Formula, Space group, System, Functional, Remark, Electrical resistivity at 300 K [uOhm cm], experiment
InAuSn, #216, -, r2SCAN, -, 12, -
Hf2MoPt, Fm-3m, -, r2SCAN, -, 13, -
LaY2NO2, #164, same cell size and shape as LaSc2NO2, PBEsol, -, 11, -
CaLuRh2, #123, -, PBEsol, -, 3, -
TiW2Pt, #40, -, PBEsol, doubtful, 136, -
CaAu5Zn, #119, same cell size and shape as SrAu5Zn, PBEsol, -, 22, -
LuZr4, I4/m, -, PBEsol, -, 57, -
MgSc2Ir, #225, -, PBEsol, -, 41, -
CuRh3, P4/mmm, on the lattice of IrRh3, PBEsol, -, 7, -
TiRh, Cmcm, on the lattice of VRh, PBEsol, -, 25, -
Sc2AsSe, #166, -, r2SCAN, -, 19, -
Ti2AlC MAX phase, P63/mmc, -, r2SCAN, -, 11, resistivity 36 μΩ cm (295 K)